{"compound": "ilmenite-type MnGeO3", "space_group": "R-3", "method": "DFT (r2SCAN)", "cell volume per atom [Å3/atom]": 10.4, "lab value": "MnGeO3 (Pbca): volume 12.07 Å³/atom (diffraction)"}
{"compound": "KYMn2O6", "space_group": "#65", "method": "DFT (r2SCAN)", "max. atomic moment [Bohr magnetons]": 2.36, "saturation magnetic polarisation Js [T]": 0.00, "energy advantage of parallel spin alignment over the best alternative arrangement [meV per magnetic atom]": -83}
{"compound": "BaMo2O7", "space_group": "#139", "method": "r2SCAN+rVV10", "heat of formation [eV per atom]": -2.34}
{"compound": "CuMg2Mn3O8", "space_group": "C2/m", "method": "DFT (r2SCAN)", "crystallographic density Dx [g/cc]": 4.57, "energy above the lowest-energy combination of other phases [meV atom⁻¹]": 81, "cohesive energy per atom [eV per atom]": 4.94}